DFT results

formula	space group	lab value	functional	bulk modulus B [GPa]
Mg5ZnO6	Cmmm	-	PBE	155
epsilon-iron monosilicide	P2_13	bulk modulus = 176 GPa (B20, single crystal, single-crystal X-ray diffraction)	r2SCAN	245